DFT results

At the HSE level, Sc2 Si1 Te1 (R-3m, no. 166) ((10-10) in-plane biaxial strain of +1%) shows a volume of 23.3 Å³/atom.

At the r2SCAN+D3(BJ)-ATM level, Li2 S1 Sc2 Te3 (C2, no. 5) shows a volume of 30.1 Å³/atom.

According to LAK, Hf1 Ta1 W4 (Cmmm, no. 65) has a volume of 17.4 Å³/atom.

At the BEEF-vdW level, rhombohedral BaTiO3 (R3m) (+1.6% biaxial strain in the (11-20) plane) shows a volume of 14.0 Å³/atom. As measured, unstrained BaTiO3 (R3m) has a volume of 12.84 Å³/atom (diffraction).

At the r2SCAN+D3(BJ) level, H1 I1 O1 Zr1 (R-3m, no. 166) (pressure: 8 GPa) shows a volume of 14.3 Å³/atom.

According to DFT-LDA, Ag1 Au2 Cu1 Sc2 (I4/mmm, no. 139) has a volume of 16.5 Å³/atom.

At the WC level, Ba1 Cu2 O2 (I41/amd, no. 141) (pressure: 9 GPa) shows a volume of 14.6 Å³/atom. When Ba1 Cu2 O2 (I41/amd) at ambient pressure is measured, the volume is 16.48 Å³/atom (diffraction).

According to BEEF-vdW, Nb4PdIn (P2/m) has a volume of 18.2 Å³/atom.

According to r2SCAN+rVV10, Au2 Rh1 Zn3 (P4/mmm, no. 123) has a volume of 14.6 Å³/atom.

At the BEEF-vdW level, Ba1 Mg1 Se4 Zr1 (P4/nbm, no. 125) shows a volume of 33.5 Å³/atom.

According to r²SCAN, Cu1 In2 Pd5 (I4/mmm, no. 139) has a volume of 15.6 Å³/atom.

At the DFT-LDA level, Al1 B2 Ga1 In2 N6 (P1, no. 1) (pressure: 4.5 GPa) shows a volume of 10.5 Å³/atom.